With r2SCAN+rVV10, we obtain for Y2TeSe2 (Pnma) an atomic volume of 26.4 Å³ per atom.
With r2SCANh, we obtain for Cu12TaO4(PO4)3 (No. 156) a theoretical energy band gap of 1.05 eV.
With r²SCAN, we obtain for the (110) surface of ZrNi2 (Fd-3m) (no spin) an E_surf of 2.23 J/m2.
With r²SCAN, we obtain for ErPt7 (No. 225) a bulk modulus B0 of 228 GPa.
With r2SCAN+rVV10, we obtain for Sr2CuIn3 (No. 8) a shear modulus G of 25 GPa and a Young modulus of 64 GPa.
With r²SCAN, we obtain for TiMn2 (P63/mmc) a bulk modulus B0 of 87 GPa.
Calculations on 6H-perovskite Ba3MgRu2O9 with r²SCAN yield a density ρ of 6.35 g/cm³, an energy relative to the most stable decomposition products of -78 meV per atom and a cohesive energy per atom of 5.40 eV/atom.
Calculations on Sc4HfN5 (No. 139) with r²SCAN yield a magnetic moment of 0.00 μB/atom.
Calculations on a Zr3As(111) slab (No. 86) with r2SCAN+rVV10 yield an E_surf of 1.98 J/m2.
Calculations on a bcc elemental tantalum(310) slab with r²SCAN yield an E_vac − EF of 3.84 eV. In experiments on Ta (Im-3m), the work function is 4.25 eV (value recommended in a review of measurements).
With r2SCAN with the RPA's correction, we obtain for a neutral O vacancy in BaZn2O3 (Immm) a RPA-corrected E_f(VX) for the most electronegative element X of 4.87 eV.
Calculations on BaCu9Ge4 (I4/mcm) with r²SCAN yield a density ρ of 8.08 g/cm³, an energy relative to the most stable decomposition products of -11 meV per atom, a cohesive energy per atom of 3.92 eV/atom and a DOS at EF of 0.18 per eV per atom.
Calculations on Zr6Co2N (No. 12) with r²SCAN (remark: the magnetic order is undecided) yield a largest local moment of 0.95 μB, a volume magnetization μ0M of 0.11 T, a magnitude of the spin polarization at the Fermi level of 0.00 % and an energy gain of the FM state over the most stable alternative spin configuration of 1 meV per magnetic atom.
With HSE06, we obtain for Rb2AgVSe4 (No. 70) a theoretical energy band gap of 1.97 eV.
Calculations on Tb2PbO (No. 129) with HSE06 (remark: 4f levels left out) yield a theoretical energy band gap of 0.00 eV.
With r2SCAN+rVV10, we obtain for BiAl7Si16O42(O2)3 (No. 1) a bulk modulus B0 of 60 GPa.